Q: What does SCAN give for Mg4LaGe3 in P4/mmm, no. 123 (keeping the SrMg4Ge3 lattice)?
A: The theoretical band gap is 0.00 eV.

Task: estimate the HSE06 result for Sn2TiSiO6 in R3.
Answer: theoretical band gap 2.33 eV

Task: estimate the DD-r²SCANH result for ordered In0.75Al0.25P in R3m, no. 160.
Answer: theoretical band gap 2.03 eV
When In0.75Al0.25P (alloy, P63mc) is measured, the band gap is 2.05 eV (nanostructure, 300 K, cathodoluminescence).

Task: estimate the GW (G₀W₀@HSE06) result for ordered Sc0.5Ga0.5N in R-3m, no. 166 (uniaxially strained by +0.8% along [11-20]).
Answer: theoretical band gap 2.83 eV

Q: What does r2SCAN give for BeSnP2 in I-42d?
A: The theoretical band gap is 1.20 eV.

Task: estimate the MS-PBEl result for PtMo in Pmma, no. 51 ((010) biaxial strain, ε = -2.4%).
Answer: theoretical band gap 0.00 eV

Q: What does PBEsol give for Mg3NSb in Pm-3m (+1.6% biaxial strain in the (001) plane)?
A: The theoretical band gap is 0.65 eV.
In the lab, Mg3NSb (Pm-3m) shows a smallest direct gap of 1.3 eV (film, 295 K, optical absorption onset).

Q: What does HSE06 give for AlAgS2 in P-4m2, no. 115?
A: The theoretical band gap is 2.69 eV.
Experiment gives AlAgS2 (I-42d) a band gap of 3.13 eV (single crystal, room-temperature gap).

Q: What does PBEsol+DMFT give for CoGe2N2S2 in C2/m, no. 12 (pressurized to 2 GPa)?
A: The theoretical band gap is 0.00 eV.

Q: What does HSE06 give for RhZrHf2 in P4/mmm, no. 123 (uniaxially strained by +1.6% along [110])?
A: The theoretical band gap is 0.00 eV.

Task: estimate the HSE06 result for SnMn2S4 in Cmmm, no. 65 (+0.75% shear deformation between [010] and [100]).
Answer: theoretical band gap 1.55 eV

Q: What does WC give for Pb2CdBeP4 in I-4, no. 82?
A: The theoretical band gap is 0.00 eV.